First-principles data

When Lu2Rh2Sb in Immm is calculated with DFT-PBEsol, the formation energy is -0.87 eV/atom. We ran r2SCAN0+SOC on rhombohedral BeCd<sub>2</sub>Se<sub>8</sub>Zn<sub>5</sub> in R3m, rhombohedral and found that its theoretical band gap is 2.76 eV. When orthorhombic BiTeZn in Pmn2<sub>1</sub>, orthorhombic (in the NiBiTe lattice) is calculated with DFT-PBEsol (remark: doubtful), the density of states within about 0.2 eV of the Fermi level is 0.396 states/eV per atom. We ran DFT-PBEsol on tetragonal Br<sub>5</sub>Cs<sub>2</sub>HfI in I4mm, tetragonal (+2% strain applied along the [110] axis) and found that its theoretical band gap is 2.58 eV. We ran DFT-PBEsol on tetragonal PbSeSn<sub>4</sub>Te<sub>4</sub> in I4mm, tetragonal and found that its lowest optical phonon at the zone centre (negative if imaginary) is -55.54 cm⁻¹. When cubic FeOSr<sub>3</sub> in Pm-3m, cubic is calculated with N12, the density of states within about 0.4 eV of the Fermi level is 1.324 states/eV per atom, the spin polarisation near the Fermi level is -61.33 %, the highest zone-centre vibration of the computed cell is 299.1 cm⁻¹ and the largest spin moment on one atom is 2.629 μB. When Y2AlInCl8 in P-1 is calculated with DSH, the theoretical band gap is 4.24 eV. We ran DFT-HSE06 on tetragonal MgScTa in I4mm, tetragonal and found that its formation energy is 0.09 eV/atom. When Hg2As3Br in C2/c is calculated with PET-MAD-S 1.6+D3(BJ) (machine-learned potential), the formation energy is -0.25 eV/atom. We ran DFT-HSE06 on monoclinic As<sub>4</sub>Ga<sub>3</sub>In<sub>2</sub>P in Cm, monoclinic and found that its electron effective mass is 0.06 m_e. We ran DFT-PBEsol on trigonal CuS<sub>3</sub>Y<sub>2</sub> in P-3m1, trigonal (remark: doubtful) and found that its resistivity times mean free path, ρλ (along c) is 218.7 10⁻¹⁶ Ω m². We ran MACE-MPA-0 (machine-learned potential) on tetragonal As<sub>2</sub>Ba<sub>2</sub>OPb<sub>2</sub> in I4/mmm, tetragonal and found that its elastic constant C44 is 17.07 GPa, its Poisson's ratio (Hill average) is 0.275, its longitudinal speed of sound in a polycrystal is 3.142 km/s, its transverse speed of sound in a polycrystal is 1.750 km/s and its elastic Debye temperature is 187.2 K. We ran DFT-PBEsol on MgZn4Se5 in I-4 and found that its bulk modulus is 61 GPa. When hexagonal CoIrV in P6<sub>3</sub>/mmc, hexagonal is calculated with mBEEF, the volume is 12.0 Å³/atom. We ran r2SCAN+D3(BJ) on SrLi2GeS2Se2 in C2 (+1% biaxial strain in the (001) plane) and found that its theoretical band gap is 2.02 eV. We ran DFT-PBEsol on tetragonal BaO<sub>4</sub>W and found that its lowest optical phonon at the zone centre (negative if imaginary) is 58.71 cm⁻¹, its mean electronic relative permittivity is 3.548, its long-wavelength refractive index (mean over directions) is 1.884 and its birefringence (extraordinary less ordinary index) is 0.003. In the lab, it shows a refractive index of 1.84. We ran CAM-B3LYP on Bi3O4Cl in P4/mmm and found that its theoretical band gap is 4.73 eV. Experimentally, Bi3O4Cl (phase not stated) has a band gap of 2.8 eV. When monoclinic AgAu<sub>3</sub>Li<sub>4</sub>Se<sub>4</sub> in C2/m, monoclinic is calculated with DFT-HSE06 (remark: doubtful: it relaxed to a cell whose proportions differ from the given one's by over 8%), the electron effective mass is 0.32 m_e. We ran DFT-r2SCAN on monoclinic NbO<sub>4</sub>Sc in P2/c, monoclinic (in the AlNbO<sub>4</sub> lattice) and found that its mean distance to the nearest neighbour is 1.885 Å and its mean distance from the Sc site to its 6 nearest neighbours is 2.023 Å. When 1T-HfS<sub>2</sub> is calculated with r2SCAN+D3(BJ), the lowest optical phonon at the zone centre (negative if imaginary) is 159.4 cm⁻¹, the mean lattice thermal conductivity at 300 K is 13.95 W/(m K), the lattice thermal conductivity across the c axis at 300 K is 19.42 W/(m K), the lattice thermal conductivity along the c axis at 300 K is 3.001 W/(m K) and the mean lattice thermal conductivity at 300 K with a single isotope of each element is 14.06 W/(m K). We ran optB88-vdW on Cs2KYCl6 in Fm-3m and found that its formation energy is -2.49 eV/atom. We ran DFT-HSE06 on tetragonal RhTi<sub>2</sub> in I4/mmm, tetragonal (-1.2% (001) biaxial strain) and found that its volume is 14.9 Å³/atom. When tetragonal CoGe<sub>8</sub>Ir<sub>2</sub>Ni in I4/mmm, tetragonal is calculated with DFT (LDA) (remark: doubtful: it includes the strain energy of another functional's geometry), the energy of mixing from IrCoGe4 and IrNiGe4 in the P4/mmm structure is -5.317 meV/atom. When rhombohedral C<sub>2</sub>GeSi<sub>7</sub> in R3m, rhombohedral is calculated with DFT-PBEsol, the lowest optical phonon at the zone centre (negative if imaginary) is 75.28 cm⁻¹.